First-principles data

Q: What does PBEsol give for A15 Fe in Pm$\bar{3}$n (under biaxial strain of -1.2% in the (001) plane)?
A: The near-Fermi-level density of states (DOS, window half-width ≈ 0.2 eV) is 1.233 states/eV per atom, the spin polarisation near the Fermi level is 60.21 %, the maximum local spin moment is 2.109 Bohr magnetons, the E(ε) − E(0) is 5.200 meV per atom and the average in-plane stress (tensile positive) is -6.392 GPa.
Experimentally, unstrained Fe (γ, Fm-3m) has an ordered moment of 0.7 μB (for Fe, neutron diffraction).

Q: What does BLYP give for C1 Mn3 Zn1 in Pm$\bar{3}$m (ε$_{biax}$ = +2.4% in the (110) plane, all other strains zero)?
A: The near-Fermi-level density of states (DOS, window half-width ≈ 0.2 eV) is 0.784 states/eV per atom, the spin polarisation near the Fermi level is -36.93 % and the maximum local spin moment is 2.599 Bohr magnetons.
In experiments on unstrained C1 Mn3 Zn1 (Pm-3m), the ordered moment is 1.3 μB (powder, for Mn, 295 K, neutron diffraction).

Q: What does r2SCAN give for Cu1 O1 in P4$_2$/mmc (uniaxial strain ε = -2.4% along [001])?
A: The near-Fermi-level density of states (DOS, window half-width ≈ 0.2 eV) is 0.524 states/eV per atom, the average electron speed at the Fermi level is 3.133 10⁵ m/s, the Drude plasma energy ħω_p averaged over directions is 3.716 eV, the ab-plane unscreened plasma frequency is 3.137 eV, the Drude plasma energy ħω_p along the c axis is 4.664 eV and the orientationally averaged ρλ figure of merit is 12.04 10⁻¹⁶ Ω m².

Q: What does WC give for In7 Sn2 in P$\bar{3}$1m (under biaxial strain of -0.8% in the (11$\bar{2}$0) plane) (remark: doubtful)?
A: The near-Fermi-level density of states (DOS, window half-width ≈ 0.2 eV) is 0.460 states/eV per atom.

Q: What does LDA give for La1 Pt2 Ti1 Zn1 in I$\bar{4}$m2 (under biaxial strain of +1.5% in the (100) plane)?
A: The near-Fermi-level density of states (DOS, window half-width ≈ 0.2 eV) is 1.066 states/eV per atom.

Q: What does rVV10 give for 1T-TiSe$_2$ (uniaxial strain ε = +2.4% along [11$\bar{2}$0])?
A: The near-Fermi-level density of states (DOS, window half-width ≈ 0.2 eV) is 0.338 states/eV per atom, the average electron speed at the Fermi level is 3.109 10⁵ m/s, the E(ε) − E(0) is 3.860 meV per atom and the uniaxial normal stress (compression negative) is 2.261 GPa.

Q: What does r2SCAN+SOC give for In3 Sn1 Sr2 in Cm?
A: The near-Fermi-level density of states (DOS, window half-width ≈ 0.2 eV) is 0.373 states/eV per atom.

Q: What does WC give for Al1 Ca1 Zn1 in C2/m?
A: The near-Fermi-level density of states (DOS, window half-width ≈ 0.2 eV) is 0.475 states/eV per atom.

Q: What does HSE03 give for Cu1 La4 Zn1 in P4/mmm (remark: doubtful)?
A: The near-Fermi-level density of states (DOS, window half-width ≈ 0.2 eV) is 0.907 states/eV per atom.

Task: estimate the WC result for Ba2 Ca3 Ge1 in R$\bar{3}$m (remark: doubtful: the average over energy may be far from the value at the Fermi level itself, and can even change the other way).
Answer: near-Fermi-level density of states (DOS, window half-width ≈ 0.2 eV) 1.014 states/eV per atom

Q: What does BEEF-vdW give for IrRhIn2 in Fm-3m?
A: The near-Fermi-level density of states (DOS, window half-width ≈ 0.2 eV) is 0.607 states/eV per atom and the average electron speed at the Fermi level is 3.904 10⁵ m/s.

Q: What does HSE06 give for Al1 Cu2 Pt1 in Pmm2?
A: The near-Fermi-level density of states (DOS, window half-width ≈ 0.2 eV) is 0.267 states/eV per atom and the average electron speed at the Fermi level is 9.147 10⁵ m/s.